We ran r2SCAN meta-GGA on zinc-blende iridium mononitride and found that its ΔEf is 0.75 eV/atom.
We ran r2SCAN meta-GGA on CaCdAsH (space group #156) and found that its ΔEf is -0.65 eV/atom.
We ran r2SCAN meta-GGA on ScRh2Pb (space group I4/mmm) and found that its ΔEf is -0.68 eV/atom.
We ran r2SCAN+rVV10 on Ba2ZnBr2Cl4 (space group #139) and found that its ΔEf is -2.26 eV/atom.
When Zn2InSbO6 (space group #146) is calculated with r2SCAN meta-GGA, the ΔEf is -1.68 eV/atom.
When Li2InGa (space group #216) is calculated with DFT (PBE), the ΔEf is -0.28 eV/atom.
When MnFeF4 (space group P-4m2) is calculated with r2SCAN+U, the ΔEf is -2.69 eV/atom.
We ran DFT (PBEsol) on Li2Pt2H3 (space group #47) and found that its ΔEf is -0.46 eV/atom.
When CaThBe2Si2 (space group Pmma) (no spin) is calculated with r2SCAN meta-GGA, the ΔEf is -0.51 eV/atom.
We ran r2SCAN meta-GGA on ThPd5 (space group #191) and found that its ΔEf is -0.62 eV/atom.
We ran r2SCAN meta-GGA on BaRu2P2 (space group I4/mmm) and found that its ΔEf is -1.08 eV/atom.
When TaPdSi (space group Pnma) is calculated with r2SCAN meta-GGA, the ΔEf is -0.63 eV/atom.
When Li2CuSn2 (space group #141) is calculated with r2SCAN meta-GGA, the ΔEf is -0.32 eV/atom.
When Sr2ZrO3 (space group Immm) is calculated with r2SCAN meta-GGA, the ΔEf is -2.90 eV/atom.
We ran r2SCAN meta-GGA on Rh3H8 (space group #221) and found that its ΔEf is -0.02 eV/atom.
Measurements on YAl3 (P63/mmc) find a formation enthalpy of -186 kJ/mol (give or take 0.019, at 298 K, by high-temperature Calvet calorimetry). When YAl3 (space group I4/mmm) is calculated with r2SCAN meta-GGA, the ΔEf is -0.29 eV/atom.
When Ga2IBr (space group Amm2) is calculated with r2SCAN+D4, the ΔEf is -0.39 eV/atom.
When HfRh6Si4 (space group #187) is calculated with r2SCAN meta-GGA, the ΔEf is -0.94 eV/atom.
When Hg2IF3 (space group #8) is calculated with r2SCAN+D4, the ΔEf is -1.23 eV/atom.
When AgZn2GaTe4 (space group #121) is calculated with r2SCAN+rVV10, the ΔEf is -0.41 eV/atom.
We ran r2SCAN meta-GGA on ScAlCO (space group P3m1) and found that its ΔEf is -1.91 eV/atom.
Measurements on H3BO3 (triclinic, P-1) find a formation enthalpy of -1094.8 kJ/mol (298 K). We ran r2SCAN+rVV10 on orthoboric acid (space group #2) and found that its ΔEf is -1.63 eV/atom.
We ran r2SCAN+rVV10 on Hg4BClF3 (space group #1) and found that its ΔEf is -1.46 eV/atom.
When CsYZnTe3 (space group #63) is calculated with r2SCAN+rVV10, the ΔEf is -1.31 eV/atom.